crystal & symmetry & case & method & remark & result & expt. \\
\hline
HfVSe$_4$ & - & isolated sheet, +2% equibiaxial in-plane strain & DFT-PBEsol & - & calculated band gap 0.00 eV & - \\
RbPb2PBr2 & P-6m2 & +2% biaxial strain in the (0001) plane & DFT-PBE & - & volume per atom 34.4 Å³/atom & - \\
WMoO6 & - & sheet & DFT (r2SCAN) & doubtful & electron affinity (EA) 7.79 eV & - \\
monoclinic ordered Hf$_{0.5}$Zr$_{0.5}$GeSi & C2 & keeping the HfTiGe$_2$Si$_2$ lattice & rSCAN & - & electronic density of states near the Fermi level (within about 0.2 eV) 0.286 states/eV per atom & - \\
cubic perovskite barium ruthenate & - & uniaxial [111] strain of -1% & SevenNet-0 (machine-learned potential) & - & elastic strain energy 0.761 meV/atom; uniaxial normal stress (compression negative) -1.790 GPa & - \\
tetragonal Cr$_2$Ga & I4/mmm & keeping the Cr$_2$Al lattice & DFT-PBEsol & - & electronic density of states near the Fermi level (within about 0.2 eV) 0.874 states/eV per atom; ⟨v$_F$⟩ 2.691 10⁵ m/s & - \\
AlGaS2Te & Imm2 & - & DFT (LDA) & doubtful & electron band mass 0.36 m_0 & - \\
monoclinic In$_2$GaAl$_3$N$_6$ & Cm & -2.25% (001) biaxial strain, out-of-plane dimension fixed & DFT-PBEsol & - & hole eff. mass (directional harmonic avg.) 1.220 m_0; elastic strain energy 16.77 meV/atom; mean in-plane stress (negative in compression) -10.09 GPa & - \\
Hf3ZrS5Se3 & Pm & +4.5% uniaxial strain along [100], other dimensions held & PBE+D3(BJ) & - & electron band mass 0.51 m_0 & - \\
trigonal CrTiNbN$_3$ & P$\bar{3}$m1 & uniaxial [0001] strain of +3.6% & DFT-PBEsol & - & average Poisson strain -1.133 % & - \\
Y2SnSiO7 & Cm & - & BLYP+U & doubtful & hole eff. mass (directional harmonic avg.) 3.892 m_0 & - \\
orthorhombic ordered Ba$_{0.5}$Sr$_{0.5}$ZrO$_3$ & Amm2 & - & HSE06@PBE & - & calculated band gap 5.15 eV & - \\
trigonal Ti$_3$Ta$_3$Ru$_4$Cu$_2$ & P$\bar{3}$m1 & biaxially strained by -2.4% in the (0001) plane & DFT (r2SCAN) & - & a 4.271 Å; cell parameter along the c axis 11.05 Å; ρ 11.58 g cm⁻³; mean NN distance 2.615 Å; shortest bond length from Ti to its first coordination sphere 2.582 Å; longest center-to-vertex distance in the Ti coordination polyhedron 3.118 Å & - \\
cubic Mn (manganese) & Im$\bar{3}$m & 9 GPa & DFT-PBE & - & electronic density of states near the Fermi level (within about 0.2 eV) 1.977 states/eV per atom; ⟨v$_F$⟩ 2.836 10⁵ m/s; spin polarization near the Fermi level 42.86 %; highest spin moment of any atom 0.711 Bohr magnetons & Mn (I-43m) at ambient pressure: ordered moment = 1.7 μB (for Mn) \\
hexagonal nickel(II) telluride & - & uniaxial [0001] strain of -1% & DFT (r2SCAN) & - & calculated band gap 0.00 eV & - \\
W2Mo2SeSTe6 & Pm & - & rev-vdW-DF2 & - & a 5.977 Å; lattice constant b 3.457 Å; cell parameter along the c axis 13.96 Å; ρ 8.269 g cm⁻³; mean NN distance 2.607 Å; conventional-cell β 91.28 ° & - \\
orthorhombic MgGeN2 & Pna21 & - & PBE+D3(BJ) & - & volume per atom 12.0 Å³/atom & - \\
hexagonal ZnTe (zinc telluride) & P6$_3$mc & - & revPBE+D3 & - & electron band mass 0.10 m_0 & ZnTe (F-43m): electron mass = 0.13 m_e \\
trigonal Al$_3$PAs$_2$ & P3m1 & biaxially strained by +1% in the (11$\bar{2}$0) plane & DFT-PBEsol & - & calculated band gap 1.21 eV & - \\
monoclinic ordered CoNiGe$_{0.5}$Si$_{1.5}$ & Pm & - & PET-OMat-S (machine-learned potential) & - & lowest q = 0 optical phonon frequency ν$_{opt}$ (minus sign if imaginary) 132.3 cm^-1 & - \\
monoclinic PbMgSSe & Pm & 1 GPa & rev-vdW-DF2 & - & longest center-to-vertex distance in the Mg coordination polyhedron 3.290 Å; ΔV/V$_0$ -2.331 % & - \\
GdNi9Ge4 & I4/mcm & - & PBE+U & - & calculated E$_g$ sampled on the k-grid (possibly larger than the full-zone gap, set to 0 when less than 0.1 eV) 0.00 eV & - \\
trigonal Ga$_2$AlN$_3$ & P3m1 & - & PET-OMAD-S (machine-learned potential) & - & volume per atom 11.1 Å³/atom & - \\
Ba10N5ClBr4 & R-3m & - & DFT-PBEsol & - & a 4.104 Å; cell parameter along the c axis 117.0 Å; ρ 5.249 g cm⁻³; mean NN distance 2.940 Å; shortest bond length from N to its first coordination sphere 2.789 Å; longest center-to-vertex distance in the N coordination polyhedron 2.790 Å & - \\
Ca2Bi & I4/mmm & - & DFT-PBE & - & incompressibility 31 GPa & - \\
rhombohedral ordered AgTa$_{0.5}$Nb$_{0.5}$O$_3$ & R$\bar{3}$ & - & DFT-PBE & - & calculated minimum direct band gap 1.566 eV & - \\
orthorhombic Rb$_2$Au$_2$Zr$_2$PN$_3$ & Fmm2 & keeping the Rb$_2$Au$_2$Ti$_2$PN$_3$ lattice & DFT-PBEsol & - & calculated band gap 0.58 eV & - \\
t-hafnia & - & - & DFT-PBE & - & ΔE$_f$ -3.41 eV/atom & HfO2 (phase not stated): formation enthalpy = -1147.7 kJ/mol \\
hcp Cu & P63/mmc & - & DFT-PBEsol & - & ρ 9.199 g cm⁻³; mean NN distance 2.531 Å; a 2.532 Å; cell parameter along the c axis 4.131 Å; mean bond length between the Cu site and its 12 nearest neighbours 2.531 Å & Cu (cubic, Fm-3m): density = 8.96 g/cm³ (298 K) \\
CuPt-ordered In$_{0.5}$Ga$_{0.5}$P & - & - & DFT-PBEsol & - & volume per atom 22.7 Å³/atom & - \\
trigonal TiTeSe & P3m1 & keeping the PdTeSe lattice & r2SCAN+rVV10 & doubtful & electronic density of states near the Fermi level (within about 0.2 eV) 0.415 states/eV per atom & - \\
ZrSn$_2$S$_6$ & - & isolated sheet & LDA (VWN) & - & calculated band gap 0.78 eV & - \\